| formula | symmetry | case | method | remark | result | experiment |
|---|---|---|---|---|---|---|
| FeSi-type ReSi | - | - | MS1 | - | V/N 13 Å³ per atom | volume 13.61 Å³/atom (diffraction) |
| TiNb3 | Fm-3m | - | RPA@r2SCAN | - | ΔE_f 0.0 eV atom⁻¹ | - |
| ordered Cd0.75Hg0.25Te | #160 | - | LDA | - | V/N 33 Å³ per atom | - |
| zinc blende BAs | - | 6 GPa | r2SCAN | - | static k value 9 | - |
| InGa2BAs4 | #160 | - | PET-MAD-S 1.6 (machine-learned potential) | - | V/N 22 Å³ per atom | - |
| ordered GdP0.75Sb0.25 | #65 | - | PBEsol | without LO-TO splitting | top zone-centre optical mode 280 1/cm | - |
| CsCl-type CdO | - | - | HSE06 | doubtful: it includes the strain energy of another functional's geometry | ΔE_f -0.6 eV atom⁻¹ | CdO (Fm-3m): formation enthalpy -254.6 kJ/mol, or -1.319 eV/atom (298 K) |
| K2PbHfTe4 | #10 | 2 GPa | PBEsol | - | V/N 32 Å³ per atom | - |
| Ag3CuS2 | #166 | - | PBEsol | - | hole conductivity effective mass (directional harmonic mean) 0.432 m_0; elastic tensor component C11 71.58 GPa; elastic tensor component C12 72.00 GPa; elastic tensor component C13 47.00 GPa; elastic tensor component C33 51.67 GPa | - |
| ordered Zr1.5Ti0.5AgCu | #107 | - | BEEF-vdW | - | V/N 18 Å³ per atom | - |
| Ag2TeBr6 | R-3 | - | HSE06+D3 | - | calculated electronic band gap 3.1 eV | - |
| ordered In0.125Ga0.375Al0.5P | #160 | - | r2SCAN | - | calculated minimum direct band gap 1.785 eV | - |